Calculated properties

At the MACE-MPA-0+D3(BJ) (machine-learned potential) level, RbNaTa2O6 (space group Fm-3m) shows an energy of formation of -2.81 eV per atom.
At the r2SCAN meta-GGA level, Al2CoLaZn (space group P4/mmm, no. 123) shows an energy of formation of -0.37 eV per atom.
At the GAM level, YGe2TaO8 (space group I-4m2) (remark: doubtful: it includes the strain energy of another functional's geometry) shows an energy of formation of -2.07 eV per atom.
According to DFT (PBEsol), Ag2MgGeSeTe3 (space group Cm) has an energy of formation of -0.25 eV per atom.
According to RPA@r2SCAN, CuPd (space group R-3m, no. 166) has an energy of formation of -0.13 eV per atom. In the lab, CuPd (Pm-3m) shows a formation enthalpy of -25.3 kJ/mol, or -0.131 eV/atom.
At the DFT (PBEsol) level, Ge2Mo5Zr (space group P-4m2, no. 115) shows an energy of formation of -0.26 eV per atom.
At the DFT (PBEsol) level, MnNi2Pt (space group P4/mmm, no. 123) shows an energy of formation of -0.20 eV per atom.
According to PET-OMat-S (machine-learned potential), AsCa2PRb2 (space group P4mm, no. 99) has an energy of formation of -0.81 eV per atom.